| compound | space group | system | functional | remark | result | measured |
|---|---|---|---|---|---|---|
| Zn3AgKSO3 | Cm | - | SevenNet-0 (machine-learned potential) | doubtful: the cell and its end members may not have kept one structure | ΔE_mix vs. Cm KAgZn3O4 and Cm KAgZn3S4 28.72 meV/atom | - |
| Ba2BiI | R-3m | - | DFT-r2SCAN | - | bulk elastic modulus 21 GPa | - |
| B3 beryllium selenide | - | - | DFT-PBEsol | - | ε∞ (isotropic average) 6.122; long-wavelength refractive index n∞ averaged over polarisation directions 2.474; linear birefringence (e-ray index minus o-ray index) 0.000 | electronic permittivity = 6.1 |
| hexagonal trisodium antimonide | - | under 2 GPa | DFT-HSE06 | - | volume change -7.537 % | - |
| TiTe (titanium(II) telluride) | Pnma | - | MACE-MPA-0 (machine-learned potential) | - | cell volume per atom 21.4 Å3/atom | TiTe (P63/mmc): volume = 20.34 Å³/atom (diffraction) |
| Al2GaIn3P6 | Pmm2 | - | mBEEF | - | directional harmonic mean hole mass ⟨1/mh*⟩⁻¹ 0.271 m_0 | - |
| GaNi2Mn | P4/mmm | - | DFT-PBEsol | - | E_f -0.26 eV/atom | GaNi2Mn (Fm-3m): formation enthalpy = -119.2 kJ/mol, or -0.3089 eV/atom (298 K, direct reaction calorimetry) |
| Zn3MgSe2Te2 | P3m1 | under 2 GPa | DFT-HSE06 | without LO-TO splitting | highest Γ-point phonon frequency 320 cm-1 | - |
| Mo3Nb2Ta | Cmmm | - | DFT-PBEsol | - | cell volume per atom 16.3 Å3/atom | - |
| TaRe3S4Se4 | P3m1 | - | HSE06+D3(BJ) | doubtful | E_f -0.48 eV/atom | - |
| HgCd4STe4 | R3m | - | DFT-PBEsol | - | Voigt–Reuss–Hill shear modulus 14.12 GPa; isotropic Young's modulus in the Voigt–Reuss–Hill (VRH) scheme 38.24 GPa; elastic tensor component C11 65.96 GPa; elastic tensor component C12 33.81 GPa; elastic tensor component C13 30.28 GPa; elastic tensor component C33 71.92 GPa | - |
| PtSnO4 | P2/m | - | DFT-PBEsol | - | calculated Eg 0.46 eV | - |